DFT results

Crystal & Space group & Method & Bulk modulus [GPa] & experimental value \\
\hline
GaB3As3Sb & Pmm2 & PBEsol & 108 & - \\
Ir2Co3Ni & C2/m, No. 12 & SevenNet-0 (machine-learned potential) & 234 & - \\
δ′-niobium nitride & - & PBEsol & 332 & NbN (hexagonal epsilon-NbN, P63/mmc): bulk modulus = 373.3 GPa (ceramic, 300 K, ultrasonic interferometry) \\
RuNi4Si10 & R-3m, No. 166 & SevenNet-0 (machine-learned potential) & 151 & - \\